Computed values

Within PW91, ZrMo3Fe3Si6 (Cmm2) (under an applied pressure of 20 GPa) (remark: not the ground state) is found to have a calculated electronic band gap of 0.00 eV.

GaP (R-3m) was studied in PBEsol, where its calculated electronic band gap equals 0.67 eV. Experiment gives GaP (phase not stated) a band gap of 2.26 eV (near room temperature).

L12 CoNi3 was studied in PBEsol, where its calculated electronic band gap equals 0.00 eV.

Within HSE06, MnCl2 (C2/m) ((001)-plane biaxial strain: -2.4%) is found to have a calculated electronic band gap of 4.80 eV.

InAl6P2Sb5 (R3m) was studied in PBEsol, where its calculated electronic band gap equals 0.00 eV.

Within HSE06@PBE, HfCl4 (P2/c) (+2% uniaxial deformation along [100]) is found to have a calculated electronic band gap of 5.43 eV.

Within HSE06@PBE, a freestanding sheet of LiBiCl4 is found to have a calculated electronic band gap of 3.83 eV.

Within HSE06@PBE, a freestanding sheet of HfPt2SSe5 (uniaxial ε = -2% along the shortest lattice translation) is found to have a calculated electronic band gap of 1.30 eV.

Within PBEsol+D3(BJ), Ga3AlN2P2 (Cmm2) ((001)-plane biaxial strain: +3.6%) is found to have a calculated electronic band gap of 0.00 eV.

Within PBE, TiTa2NbO8 (Immm) is found to have a calculated electronic band gap of 0.00 eV.

Within HSE06@PBE, MgCdSSe (Pmm2) (+1% uniaxial strain along [010], other dimensions held) is found to have a calculated electronic band gap of 2.51 eV.

Within PBEsol, InVO4 (I41/amd) (on the lattice of LuVO4) is found to have a calculated electronic band gap of 2.43 eV.

Hf3Zr2C5 (R-3m) (+2% uniaxial deformation along [0001]) was studied in PBEsol, where its calculated electronic band gap equals 0.00 eV.

Within rVV10, SnMoS2Se2 (P3m1) (ε_biax = +1.5% in the (0001) plane, all other strains zero) is found to have a calculated electronic band gap of 0.00 eV.

Within HSE06+D4, CuGaSiO4 (Cc) (+1.5% biaxial strain in the (001) plane) is found to have a calculated electronic band gap of 1.80 eV.

HfZrS4 (P2/m) (+4.5% shear strain between [010] and [100]) was studied in HSE06@PBE, where its calculated electronic band gap equals 1.58 eV.

YGa3N4 (C2/m) (with the lattice vectors of YSc3N4) was studied in PBE, where its calculated electronic band gap equals 0.37 eV.

Ni2ZnC (Fm-3m) was studied in revPBE, where its calculated electronic band gap equals 0.00 eV.

CsKMgS2 (P-4m2) was studied in PBEsol+SOC, where its calculated electronic band gap equals 1.98 eV.

InS (I4/mcm) (+1.5% uniaxial strain along [001]) was studied in LDA, where its calculated electronic band gap equals 0.23 eV. Measurements on unstrained InS (Pnnm) find a band gap of 1.9 eV (single crystal, 300 K, optical measurements).

Within PBE0, Hf2ZrSe6 (P-3m1) ((0001)-plane biaxial strain: +2.4%) is found to have a calculated electronic band gap of 1.56 eV.

Within MS2, PbSiAs2 (R3m) is found to have a calculated electronic band gap of 0.00 eV.

Within PBE, MoWO6 (P4mm) is found to have a calculated electronic band gap of 0.20 eV.

half-Heusler ZrPtGe (F-43m) (on the lattice of TiPtGe) was studied in GW (G₀W₀@PBE), where its calculated electronic band gap equals 1.67 eV.